With AM05, we obtain for alpha2-Ti3Ga (under uniaxial strain of +1.5% in the [11-20] direction) a volume of 15.8 Å³/atom. In experiments on unstrained Ti3Ga (P63/mmc), the volume is 16.54 Å³/atom (diffraction).